Calculations on monoclinic PoSe$_{4}$Te in P2/m, monoclinic ([100]–[010] shear strain: +1.8%) with LDA (VWN) (remark: doubtful: the gap is so narrow that the bands may be crossed or inverted) yield a calculated VBM–CBM gap of 0.10 eV.

Calculations on rhombohedral B$_{6}$MoW$_{2}$ in R$\bar{3}$m, rhombohedral with HSE06 yield a calculated VBM–CBM gap of 0.00 eV.

Calculations on tetragonal CdK$_{2}$Se$_{4}$Si in I$\bar{4}$, tetragonal with DD-RSH-CAM yield a calculated VBM–CBM gap of 3.70 eV.

Experiment gives NiMoO4 (P2/c) a band gap of 1.7 eV (polycrystal, 295 K, optical reflectance edge). Calculations on wolframite-type NiMoO4 in P2/c with r2SCAN (remark: not the ground state) yield a calculated VBM–CBM gap of 1.33 eV.

Calculations on Cd4SSe3 in R3m with evGW@r2SCAN yield a calculated VBM–CBM gap of 1.70 eV.

With HLE17, we obtain for WMo3S8 in P-6m2 (+1.12% shear strain between [1-100] and [0001]) a calculated VBM–CBM gap of 0.93 eV.

With HISS, we obtain for cubic AuCu$_{4}$Zr in F$\bar{4}$3m, cubic a calculated VBM–CBM gap of 0.00 eV.

With PBEsol, we obtain for orthorhombic As$_{2}$B$_{4}$PSb in Pmm2, orthorhombic a calculated VBM–CBM gap of 0.56 eV.